Calculated properties

MACE-MPA-0 (machine-learned potential) run on Ni3Pd3FeMn (P4mm, No. 99) (remark: without LO-TO splitting) finished: highest zone-center phonon frequency = 238 cm⁻¹
r2SCAN meta-GGA run on HfSi4C5 (P3m1) (remark: doubtful: it includes the strain energy of another functional's geometry) finished: formation energy = -0.24 eV per atom
DFT-LDA run on FeB-type TiSi (Pnma, No. 62), under uniaxial strain of -1% in the [100] direction finished: lattice constant a = 6.343 Å, lattice constant b = 3.611 Å, lattice constant c = 4.940 Å, density = 4.459 g/cm³, mean distance to the nearest neighbour = 2.454 Å, shortest distance from Ti to its first shell of neighbours = 2.527 Å [expt.: TiSi (Pnma): a = 6.55, b = 3.64, c = 4.99 Å (published cell of synthetic TiSi, on the paper's own axes); unstrained TiSi (Pnma): density = 4.21 g/cm³ (X-ray)]
RPBE run on Nb2BiKO6 (P4/mmm, No. 123), at 10 GPa finished: theoretical band gap = 0.00 eV
HSE06@PBE run on GeSi2O6 (C222, No. 21), biaxial ε∥ = -1.5%, (001) plane finished: theoretical band gap = 6.56 eV
GGA-PBEsol run on VNb2TaO10 (P-4, No. 81), biaxial ε∥ = -1.2%, (001) plane finished: theoretical smallest direct gap = 2.264 eV
GGA-PBEsol run on SrBaNBr (R3m, No. 160), +2.4% strain along the [0001] axis, no transverse cell relaxation finished: energy relative to the unstrained cell = 3.818 meV/atom, uniaxial stress, positive in tension = 1.943 GPa
GGA-PBEsol run on CsCl-type MgY finished: density = 3.549 g/cm³, mean distance to the nearest neighbour = 3.252 Å, lattice constant a = 3.756 Å, mean distance from the Mg site to its 8 nearest neighbours = 3.252 Å [expt.: a = 3.797 Å (diffraction)]
PBE0@PBE run on AgLiF2 (R-3m, No. 166), -3% strain along the [1-100] axis, no transverse cell relaxation finished: theoretical band gap = 3.89 eV
r²SCAN0 run on Mg2AsI (P3m1, No. 156), biaxial ε∥ = -2.25%, (10-10) plane finished: theoretical band gap = 3.33 eV
DFT-LDA run on rocksalt YAs finished: bulk modulus = 90 GPa
GGA-PBE run on V3Bi3N8 (Pm, No. 6) finished: lattice constant a = 7.850 Å, lattice constant b = 3.385 Å, lattice constant c = 9.391 Å, density = 6.305 g/cm³, mean distance to the nearest neighbour = 1.942 Å, β of the conventional cell = 109.7 °